[SOGGA] rhombohedral ordered HgS0.2Se0.2Te0.6 in #160, uniaxial strain ε = +1% along [0001]: average volume per atom = 31.3 Å3/atom
[MACE-MPA-0 (machine-learned potential)] orthorhombic V2AlZn5 in #21: G_VRH = 35.31 GPa, Young's modulus (Voigt–Reuss–Hill average) = 95.27 GPa, largest normal-mode wavenumber at the simulation cell's Brillouin-zone center = 253.5 cm⁻¹, VRH Poisson's ratio = 0.349, polycrystalline longitudinal elastic wave velocity v_l = 4.830 km/s, transverse sound velocity v_t of the polycrystalline aggregate = 2.326 km/s
[DFT-r2SCAN] orthorhombic Ta3WCo2 in #42, under biaxial strain of +1.5% in the (001) plane, other dimensions fixed: wavenumber of the lowest-lying optical phonon at the Brillouin zone centre (negative if imaginary) = 82.25 cm⁻¹
[BLYP] L12 CrPd3 in #221 (remark: not the ground state): average volume per atom = 15.9 Å3/atom
[TPSS] rock-salt bismuth monoselenide: average volume per atom = 28.9 Å3/atom; vs experiment: volume = 26.87 Å³/atom (diffraction)
[DFT (LDA)] orthorhombic Ti2VAlN2 in #44 (remark: doubtful: it includes the strain energy of another functional's geometry): enthalpy of formation = -1.20 eV atom⁻¹
[DSH] orthorhombic BaSn2O3 in #74: theoretical direct gap E_g,dir = 1.873 eV
[DFT-r2SCAN] Rb2YScSe4 in P2/m, +1.2% uniaxial strain along [001] (remark: without LO-TO splitting): top zone-centre optical mode = 246 cm⁻¹
[PET-MAD-S 1.6 (machine-learned potential)] CuAl2-type Ta2Ni in I4/mcm, +1.5% biaxial strain in the (001) plane: wavenumber of the lowest-lying optical phonon at the Brillouin zone centre (negative if imaginary) = 102.3 cm⁻¹
[DFT-PBEsol] chalcostibite CuSbS2 in Pnma, +3.6% uniaxial strain along [100], other dimensions held (remark: without LO-TO splitting): top zone-centre optical mode = 329 cm⁻¹; vs experiment: CuSbS2 (chalcostibite, Pnma): highest zone-centre phonon = 335 cm⁻¹ (film, Raman)
[B3PW91] trigonal HgO (mercuric oxide) in #154, [0001] axis strained by +2.4%, remaining dimensions unchanged: theoretical direct gap E_g,dir = 3.183 eV
[HSE06+D3(BJ)] monoclinic BiSbSTeSe in #8, biaxial ε_∥ = +2%, (100) plane: theoretical direct gap E_g,dir = 0.569 eV
[MACE-MPA-0 (machine-learned potential)] monoclinic KSbS in #11: enthalpy of formation = -0.65 eV atom⁻¹
[DFT-r2SCAN] CsNdO2 in R-3m: average volume per atom = 20.0 Å3/atom; vs experiment: CsNdO2 (P63/mmc): volume = 20.03 Å³/atom (diffraction)
[DFT-PBEsol] monoclinic NbTiSiGe3 in #5: theoretical bandgap = 0.00 eV
[rMS-RPBEl] orthorhombic ScMoN3 in #40, biaxial ε_∥ = +3%, (100) plane: average volume per atom = 13.9 Å3/atom
[HISS] tetragonal Pd3Au in #139 (remark: doubtful: it relaxed to a cell whose proportions differ from the given one's by over 8%): average volume per atom = 15.6 Å3/atom
[DFT-PBEsol] Ti2Pt2GeSn in R3m: c13 = 108.5 GPa, c33 = 260.5 GPa, c44 = 56.66 GPa, VRH Poisson's ratio = 0.326, polycrystalline longitudinal elastic wave velocity v_l = 4.867 km/s, transverse sound velocity v_t of the polycrystalline aggregate = 2.471 km/s
[DFT-HSE06] rhombohedral LiNbSeO6 in #146, fixed LiNbTeO6 cell: theoretical direct gap E_g,dir = 2.973 eV
[DFT-HSE06] monoclinic SbSe5 in #10: DOS near E_F (about ±0.4 eV) = 0.277 states/eV per atom, largest normal-mode wavenumber at the simulation cell's Brillouin-zone center = 256.1 cm⁻¹
[DFT-r2SCAN] monoclinic ordered Ba0.5Sr0.25Ca0.25O in #10: lattice parameter a = 6.422 Å, cell parameter along the b axis = 3.711 Å, cell length c = 6.491 Å, theoretical density = 5.301 g/cm3, average nearest-neighbor distance ⟨d_NN⟩ = 2.579 Å, lattice angle β of the conventional cell = 109.2 deg
[TPSS] tetragonal ordered TiPtGe0.5Si0.5 in #115 (remark: doubtful): electron effective mass = 0.57 m_0
[optB88-vdW] monoclinic In2Ti2O7 in #12, biaxial ε_∥ = -3%, (001) plane: energy relative to the unstrained structure = 15.54 meV atom⁻¹, mean in-plane normal stress in the tension-positive convention = -6.020 GPa
[DFT-r2SCAN] tetragonal V2Pd in #129: phonon-induced electrical resistivity parallel to the basal plane at room temperature = 18.68 μΩ cm, phonon-limited resistivity along the c axis at room temperature = 66.75 μΩ cm, electron-phonon coupling strength λ = 0.580, conduction-electron mean free path at room temperature = 4.873 nm
[vdW-DF3-opt1] tetragonal Ta3MoW4 in #123: average volume per atom = 16.3 Å3/atom
[DFT-PBEsol] trigonal CaMg2Sb2 in #164, biaxial ε_∥ = +3%, (0001) plane: lattice strain perpendicular to the (0001) planes = -2.001 %
[DFT-PBEsol] orthorhombic GaAlBN3 in #44: wavenumber of the lowest-lying optical phonon at the Brillouin zone centre (negative if imaginary) = 202.6 cm⁻¹, mean electronic dielectric constant ε_∞ = 5.193, orientation-averaged phonon thermal conductivity at room temperature = 43.82 W/(m K), average κ_L at room temperature (isotopically pure) = 45.32 W/(m K), direction-averaged n(0) = 2.279
[DFT (LDA)] orthorhombic BeZn2STe2 in #44: theoretical bandgap = 1.12 eV
[DFT-r2SCAN] SrSn4Se2S3 in Immm, on the lattice of SrPb4Se2S3: average nearest-neighbor distance ⟨d_NN⟩ = 3.006 Å, average Sn-site bond length (6 nearest neighbors) = 3.026 Å
[DFT-HSE06] tetragonal Hf2CO in #129: enthalpy of formation = -1.63 eV atom⁻¹
[DFT-r2SCAN] Y3Ru2In in P4/mmm, -1% biaxial strain in the (110) plane: lattice parameter a = 3.464 Å, cell length c = 10.85 Å, theoretical density = 7.447 g/cm3, average nearest-neighbor distance ⟨d_NN⟩ = 2.960 Å, shortest Y nearest-neighbour distance = 2.887 Å, longest Y bond length in the first coordination shell = 3.464 Å
[r²SCAN-L] monoclinic ordered Hf0.5Ti0.5SeTe in #10, uniaxial strain ε = -1% along [010]: DOS near E_F (about ±0.2 eV) = 0.252 states/eV per atom